Computed values

1. MoSe2, P substituting for Se in a sheet, 7.14% P: GGA-PBEsol (remark: doubtful) computed maximum gap around the Fermi energy 1.309 eV
2. Zn3Al2S6 in #146, As_S center (site 3 of 4), 1 in 18: PBE0@PBE (remark: doubtful) computed maximum gap around the Fermi energy 2.361 eV
3. GaAl2P3 in #156, Hg_Ga center, 1 in 4: GGA-PBEsol computed maximum gap around the Fermi energy 1.115 eV, computed energy gap between occupied and unoccupied states 0.000 eV
4. W3MoSe4Te4 in #25, As_Te center (next to 1 Mo and 2 W), 1 in 8: PBE+D3(BJ) computed maximum gap around the Fermi energy 0.339 eV, computed energy gap between occupied and unoccupied states 0.000 eV
5. LiO in P-62m: GGA-PBE computed maximum gap around the Fermi energy 2.045 eV, computed energy gap between occupied and unoccupied states 2.045 eV [experiment: LiO (P63/mmc): optical gap = 3.0 eV (powder, 295 K, UV/Vis diffuse reflectance)]
6. Bi3Sb3Se4Te5 in #1, Se_i^× center, 30-atom cell: HSE computed maximum gap around the Fermi energy 0.597 eV, computed energy gap between occupied and unoccupied states 0.597 eV
7. Ge3Si7 in #8: GGA-PBE computed maximum gap around the Fermi energy 0.476 eV, computed energy gap between occupied and unoccupied states 0.476 eV [experiment: Si0.7Ge0.3 (alloy, amorphous): optical gap = 1.55 eV (film, hydrogenated (a-Si1-xGex:H), glow discharge)]
8. In3GaSe2S2 in #156, S_Se^× center (site 2 of 2), 32-atom cell: MS2 computed maximum gap around the Fermi energy 0.842 eV, computed energy gap between occupied and unoccupied states 0.842 eV
9. 4H-Ge: HSEsol computed maximum gap around the Fermi energy 0.587 eV, computed energy gap between occupied and unoccupied states 0.587 eV
10. YScTa2O8 in #3, V_Ta^× center (site 2 of 2), 24-atom cell: DFT-LDA computed maximum gap around the Fermi energy 2.924 eV, computed energy gap between occupied and unoccupied states 0.000 eV
11. Pb3ZrTi2O9 in #25: r²SCAN computed maximum gap around the Fermi energy 2.372 eV, computed energy gap between occupied and unoccupied states 2.372 eV
12. Mg3SeTe2 in I-4m2: r²SCAN computed maximum gap around the Fermi energy 2.789 eV, computed energy gap between occupied and unoccupied states 2.789 eV
13. InSc3N4 in #25, In_Sc^× center (site 2 of 3), 32-atom cell: HSE06+D3(BJ)-ATM computed maximum gap around the Fermi energy 2.336 eV, computed energy gap between occupied and unoccupied states 2.336 eV
14. WMoTe4 in P-3m1: HSE (remark: doubtful: the step to a band edge, which was taken from another method's bands, may not hold here) computed maximum gap around the Fermi energy 1.164 eV, computed energy gap between occupied and unoccupied states 1.164 eV
15. Al2PSb in #115, Sn_Sb center, 1 in 8: PBE+D3(BJ) computed maximum gap around the Fermi energy 0.214 eV, computed energy gap between occupied and unoccupied states 0.000 eV
16. Ga5AlP3As3 in #6: GGA-PBEsol computed maximum gap around the Fermi energy 1.127 eV, computed energy gap between occupied and unoccupied states 1.127 eV
17. Mg2Zn3O5 in Imm2, N substituting for O (next to 3 Mg and 1 Zn), 10% N: HSE (remark: doubtful) computed maximum gap around the Fermi energy 2.032 eV [experiment: Zn0.6Mg0.4O (alloy, wurtzite, P63mc): optical gap = 4.35 eV (film, 298 K, approximate, excitonic absorption edge, barrier layers, optical transmittance)]
18. pyrochlore La2Ti2O7, Sn_Ti center, 1 in 8: HSE03 computed maximum gap around the Fermi energy 4.338 eV, computed energy gap between occupied and unoccupied states 4.338 eV [experiment: undoped La2Ti2O7 (monoclinic perovskite, P21): band gap = 3.8 eV]
19. WMoS4 in P-6m2: HSE computed maximum gap around the Fermi energy 1.387 eV, computed energy gap between occupied and unoccupied states 1.387 eV [experiment: WMoS4 (alloy, P63/mmc): band gap = 1.4 eV (photoluminescence at ambient conditions)]
20. H2CdO2 in P-3m1, neutral H vacancy, 30-atom cell: r2SCAN+D3(BJ) computed maximum gap around the Fermi energy 1.374 eV, computed energy gap between occupied and unoccupied states 0.753 eV [experiment: H2CdO2 (P-3m1): band gap = 4.45 eV (nanostructure, 40 nm, optical absorption)]
21. Cs4PdPtC4 in P-3m1, Co substituting for Pd, 1 in 4: optB88-vdW computed maximum gap around the Fermi energy 0.300 eV, computed energy gap between occupied and unoccupied states 0.000 eV
22. InGa2Al3N6 in Cm: HSE06@PBE computed maximum gap around the Fermi energy 3.373 eV, computed energy gap between occupied and unoccupied states 3.373 eV
23. Ga4Se3S in P3m1, under -2.4% of biaxial strain in the (0001) plane: HSE06@PBE computed maximum gap around the Fermi energy 2.066 eV, computed energy gap between occupied and unoccupied states 2.066 eV
24. Na14Mn2O9 in P-3, neutral Na vacancy (site 3 of 3), 25-atom cell: HSE (remark: doubtful) computed maximum gap around the Fermi energy 1.401 eV